Computed values

## Co5Ni (space group Cmmm)
DFT (LDA) results
net magnetic moment μ: 1.42 μB per atom

## Ba2YBiO2Te3 (space group Cm)
DFT-r2SCAN results
average distance from the Y site to its first coordination shell: 2.037 angstrom

## FeMnCo2Pt8 (space group P-31m)
DFT-r2SCAN results
net magnetic moment μ: 1.16 μB per atom

## Ca4ZnCu5Al2 (space group Amm2)
DFT-HSE06 results
density of states within about 0.4 eV of the Fermi energy: 0.366 states/eV per atom

## YIn2BiTe4 (space group P2/m)
DFT-r2SCAN results
average volume per atom: 34.3 Å^3/atom

## Ta2GaSe2 (space group R-3m), -1.5% biaxial strain in the (0001) plane
r²SCAN+D3(BJ) results
average volume per atom: 19.2 Å^3/atom

## tantalum disulfide (space group R-3m), -3% axial strain along [11-20] at fixed cross-section
HSE06+D3(BJ) results
computed band-gap energy: 0.00 eV

## chalcopyrite zinc tin antimonide
DFT (LDA) results
remark: doubtful: the gap is so narrow that the bands may be crossed or inverted
computed lowest direct bandgap: 0.020 eV
experiment: band gap 0.4 eV (chalcopyrite, 298 K)

## Zr3Se2 (space group I4/mmm)
GFN1-xTB (tight binding) results
remark: doubtful: it relaxed to a cell whose proportions differ from the given one's by over 8%
average volume per atom: 24.3 Å^3/atom

## Rb2K2MgP2 (space group R-3m)
WC results
computed band-gap energy: 0.46 eV

## La5Ag4Sn (space group P4/mmm), +3.38% shear strain between [110] and [001]
DFT-PBEsol results
computed band-gap energy: 0.00 eV

## AgCd2InSe4 (space group Cm)
M11 results
computed lowest direct bandgap: 5.233 eV

## NiIn4 (space group Im-3m)
MS-B86bl results
average volume per atom: 22.9 Å^3/atom

## TiTa2SiC4 (space group R3m)
DFT-PBEsol results
heat of formation: -0.40 eV atom⁻¹

## Mn2Fe5Co (space group Imm2)
MACE-MPA-0 (machine-learned potential) results
Voigt–Reuss–Hill shear modulus: 64.81 GPa
polycrystalline Young's modulus (Hill): 162.7 GPa
νH: 0.255
polycrystalline P-wave velocity: 4.804 km/s
transverse acoustic velocity vT in polycrystalline form: 2.756 km/s
elastic Debye temperature θD: 411.1 K

## Be2Zn3Te5 (space group R3m)
mTASK results
computed lowest direct bandgap: 3.218 eV
experiment: Be2Zn3Te5 (alloy, F-43m): smallest direct gap 2.97 eV (film, doped, 295 K, optical absorption edge)

## Cs2NaCoC6N6 (space group Fm-3m)
DFT-PBEsol results
average volume per atom: 19.9 Å^3/atom

## Li2SnF6 (space group P-31m)
mTASK results
computed lowest direct bandgap: 8.247 eV

## Li2MgCl2Br2 (space group Cmmm)
DFT-PBEsol results
cell parameter a: 7.324 angstrom
length of lattice vector b: 10.77 angstrom
lattice parameter c: 3.703 angstrom
mass density: 3.057 g cm⁻³
mean NN distance: 2.570 angstrom

## Sb3AsS3 (space group R-3m)
r²SCAN+D3(BJ) results
average volume per atom: 25.0 Å^3/atom

## C14H20AuF12N2O2 (space group P2/c)
SevenNet-l3i5+D3(BJ) (machine-learned potential) results
softest optical mode frequency at q = 0 (negative if unstable): 19.53 cm^-1

## C18H10Cl2O2S2 (space group P-1), at 2 gigapascals
r²SCAN+D4 results
average volume per atom: 9.9 Å^3/atom
experiment: C18H10Cl2O2S2 (P-1) at ambient pressure: volume 11.20 Å³/atom (130 K, diffraction)

## Hf3TiO2 (space group C2/m), keeping the Hf3ZrO2 lattice
DFT-HSE06 results
computed band-gap energy: 0.00 eV

## Mg5CoS6 (space group C2/m)
PBEsol+DMFT results
largest long-lived d-shell local moment in the paramagnetic state: 2.889 μ_B
maximum equal-time d-shell moment: 2.914 μ_B